rev-vdW-DF2 gives W2SSe3 [P-3m1] (ordered, space group P-3m1, 5% unlike pairs) a mean atomic volume of 20 Å³/atom.

PBE predicts that ruthenium niobium oxide (RuNbO4) [Cmmm] (ε_biax = -1% in the (001) plane) has a mean atomic volume of 11 Å³/atom.

PET-OMAD-S+D3(BJ) (machine-learned potential) predicts that Ga2InPAs2 [Imm2] (ε_biax = -1% in the (001) plane) has a mean atomic volume of 23 Å³/atom.

PBEsol predicts that barium lanthanum tantalum oxide (Ba2LaTaO6) [C2/m] has a mean atomic volume of 16 Å³/atom.

LDA gives Al3P5N8 [Pmm2] a mean atomic volume of 11 Å³/atom.

r²SCAN predicts that Hf2TaNbN4 [P-6m2] (P-6m2 order with 20% unlike pairs) has a mean atomic volume of 11 Å³/atom.

PET-OMAD-S (machine-learned potential) predicts that HfVSiGe [Cm] has a mean atomic volume of 16 Å³/atom.

PBE+D3(BJ) predicts that lutetium lanthanum telluride (LuLaTe6) [Amm2] ([100] axis strained uniaxially by -2.4%) has a mean atomic volume of 29 Å³/atom.

PET-MAD-S 1.6 (machine-learned potential) gives scandium orthotantalate [P2_1] ([100] axis strained uniaxially by -0.5%) a mean atomic volume of 11 Å³/atom.

PBE gives Sn2Ag2Li2Sb3As [Fmm2] (ε_biax = -2.4% in the (100) plane) a mean atomic volume of 27 Å³/atom.

Tersoff (force field) predicts that GeSi7 [R3] (ε_biax = -1.5% in the (0001) plane) has a mean atomic volume of 18 Å³/atom.

PET-OMat-S (machine-learned potential) predicts that the Co-Pt-Ni compound CoPt2Ni [Cmmm] (remark: not the ground state) has a mean atomic volume of 13 Å³/atom.

vdW-DF-C09 gives AgO4I [I-42m] (ε_biax = +0.5% in the (001) plane) a mean atomic volume of 15 Å³/atom. As measured, unstrained AgO4I (I41/a) has a volume of 14.51 Å³/atom (diffraction).

revTPSS gives face-centered cubic gold a mean atomic volume of 17 Å³/atom. Experiment gives Au (Fm-3m) a volume of 16.96 Å³/atom (diffraction).

PBE predicts that Ba2SiVS6 [P-3m1] has a mean atomic volume of 23 Å³/atom.

GFN1-xTB (tight binding) gives Al4SbAs3 [Pmm2] a mean atomic volume of 23 Å³/atom.

PBE+U gives Ba3B2V3O12 [P-62m] a mean atomic volume of 13 Å³/atom.

PBE gives nickelous oxide [P6_3/mmc] (remark: doubtful) a mean atomic volume of 11 Å³/atom. When NiO (Fm-3m) is measured, the volume is 9.11 Å³/atom (diffraction).

PBE gives Ba2LaSbO6 [R-3] a mean atomic volume of 17 Å³/atom.

PET-OMat-S (machine-learned potential) gives Mn3Pd3AsP2 [P-62m] a mean atomic volume of 15 Å³/atom.

PBE predicts that wurtzite mercury(II) telluride has a mean atomic volume of 37 Å³/atom. When HgTe (F-43m) is measured, the volume is 33.50 Å³/atom (diffraction).

PBE+U predicts that rubidium nickel vanadium oxide (Rb4NiV2O6) [C2/m] has a mean atomic volume of 20 Å³/atom.

PBEsol gives HgZnS2 [P3m1] (+2% biaxial strain in the (11-20) plane) a mean atomic volume of 23 Å³/atom.

LDA gives iron indium titanium oxide (FeIn2TiO6) [P-6m2] a mean atomic volume of 11 Å³/atom.

PBEsol predicts that W2Hf4SiGeO16 [P-4m2] has a mean atomic volume of 12 Å³/atom.

LDA predicts that rutile titanium(IV) oxide (ε_biax = +2.25% in the (001) plane) has a mean atomic volume of 10 Å³/atom. When unstrained TiO2 (P42/mnm) is measured, the volume is 10.38 Å³/atom (diffraction).

PET-OMat-S (machine-learned potential) predicts that tantalum vanadium oxide (TaVO5) [P2_1/m] (ε_biax = +1.5% in the (010) plane) has a mean atomic volume of 14 Å³/atom. In experiments on unstrained TaVO5 (Pnma), the volume is 16.19 Å³/atom (diffraction).

LDA predicts that lithium bismuth zirconium selenide (LiBiZr2Se6) [Pmm2] (external pressure of 1 GPa) has a mean atomic volume of 27 Å³/atom.

PBEsol gives KClF2 [R-3m] a mean atomic volume of 17 Å³/atom.

PET-MAD-S 1.6 (machine-learned potential) predicts that the Ir-Cu compound IrCu [P-6m2] has a mean atomic volume of 13 Å³/atom.

PBE predicts that barium tin titanium oxide (Ba2SnTiO6) [P4/mmm] (ε_biax = +3% in the (001) plane) has a mean atomic volume of 14 Å³/atom.

optB88-vdW predicts that cotunnite-type barium dihydride has a mean atomic volume of 18 Å³/atom. When BaH2 (Pnma) is measured, the volume is 18.54 Å³/atom (diffraction).